DFT results

| compound | space group | system | functional | remark | top optical phonon [cm⁻¹] | experiment |
|---|---|---|---|---|---|---|
| NaGe5 | P-42_1m, No. 113 | - | PET-OMat-S (machine-learned potential) | without LO-TO splitting | 269 | - |
| Li3Co2TaO6 | C2/m, No. 12 | - | MACE-MPA-0 (machine-learned potential) | without LO-TO splitting | 660 | - |
| Mo4S2Se3Te3 | P3m1, No. 156 | - | r²SCAN+rVV10 | without LO-TO splitting | 420 | - |
| Ta2O5 | Cmmm | at 2.5 GPa | GGA-PBE | without LO-TO splitting | 856 | - |
| hcp cobalt | P6_3/mmc, No. 194 | under 10 GPa pressure | GGA-PBEsol | without LO-TO splitting | 300 | - |
| phosphorus (P) | - | 2D sheet | RPBE | without LO-TO splitting | 455 | - |
| Al2CS | R3m | -1% uniaxial strain along [11-20] | GGA-PBE | without LO-TO splitting | 719 | - |
| Ba3ZrHf2O9 | P-3m1, No. 164 | - | r²SCAN | without LO-TO splitting | 791 | - |
| HfSnS2Se2 | P3m1, No. 156 | - | rVV10 | without LO-TO splitting | 306 | - |
| ScAlN2 | P-4m2, No. 115 | - | GGA-PBEsol | without LO-TO splitting | 653 | - |
| Ca3PSb | Pmm2, No. 25 | (010)-plane biaxial strain: -2.25% | GGA-PBE | without LO-TO splitting | 268 | - |
| SnSi2Ge3 | Imm2, No. 44 | uniaxial strain ε = +0.5% along [001] | GGA-PBEsol | without LO-TO splitting | 399 | - |
| tetragonal BiOBr | P4/nmm | +1.5% uniaxial strain along [100] | MACE-MPA-0+D3(BJ) (machine-learned potential) | without LO-TO splitting | 468 | - |
| CoPtGeSi | Pmn2_1, No. 31 | - | SevenNet-0 (machine-learned potential) | without LO-TO splitting | 372 | - |
| rutile tin dioxide | P4_2/mnm, No. 136 | uniaxial strain ε = -0.75% along [100] | rigid-ion Morse (force field) | without LO-TO splitting | 861 | unstrained SnO2 (rutile, P42/mnm): highest zone-centre phonon 779.5 cm⁻¹ (powder, 80 K, Raman spectroscopy) |
| HfGe2SiO8 | P2, No. 3 | - | SevenNet-l3i5 (machine-learned potential) | without LO-TO splitting | 792 | - |